Simulation summary

crystal, symmetry, system, method, remark, result, expt.
CuZr2Sb3, P-4m2, "Si substituting for Sb (5-fold site), 16.7% Si", DFT (PBEsol), -, "unit cell dimension a 3.831 Å; ⟨dNN⟩ (dopant site, 5-fold coordination) 2.723 Å; relative change in mean atomic volume -1.521 %", -
Ni3PtPd2Au2, Fmm2, -, revPBE, -, maximum site-projected spin moment 0.749 μ_B, -
trigonal Ba3 Hf1 O9 Ti2, No. 164, -, SevenNet-l3i5 (machine-learned potential), -, ΔEf -3.18 eV atom⁻¹, -
orthorhombic F4 Mg1 Zn1, No. 65, "subjected to -2% equibiaxial strain parallel to (001), a {001} plane of the underlying tetragonal lattice", DFT (PBE), -, theoretical width of the largest electronic gap close to EF 4.813 eV; theoretical energy of the lowest unoccupied state relative to the highest occupied state 4.813 eV, -
zinc blende CdSe (110) surface, -, 6.6 Å thick, DFT (PBE), -, surface energy γ 0.29 J m-2, -
tetragonal Al4 Cu1 Rh1 (100) surface, No. 97, 9.0 Å thick, DFT (PBE), doubtful: it includes the strain energy of another functional's geometry, surface energy γ 1.52 J m-2, -
monoclinic Al1 As4 Ga3, No. 8, -, DFT (PBE), -, average volume per atom 23.9 Å3/atom, -
monoclinic H2 Na1 O2 Rb1, No. 6, "neutral fluorine interstitial defect, +1% biaxial epitaxial strain on (001) (ordered-phase indexing), 36-atom simulation cell, elemental phases as reference", r2SCAN meta-GGA, doubtful: it includes the strain energy of another functional's geometry, formation energy E_f -1.97 eV, -
rutile TiO2, P42/mnm, "N substituting for O, under -1.2% of biaxial strain in the (001) plane, 1 in 16", HSE06 hybrid DFT, -, theoretical energy of the lowest unoccupied state relative to the highest occupied state 2.103 eV; net spin magnetization integrated over the cell 1 μ_B; maximum site-projected spin moment 0.550 μ_B, -
monoclinic KO₃Cl, No. 11, -, HSE06@PBE, -, "theoretical direct gap Eg,dir 7.241 eV", band gap = 8.0 eV (reflection and photoemission yield spectra)
monoclinic S7 Se1 Sn3 Ti1, No. 8, "2D sheet, 1 monolayer", DFT-LDA, -, "theoretical direct gap Eg,dir 0.413 eV", -
rhombohedral Cd2 S1 Se1 (112̄0) surface, No. 166, 7.8 Å thick, WC, doubtful: it includes the strain energy of another functional's geometry, surface energy γ 0.57 J m-2, -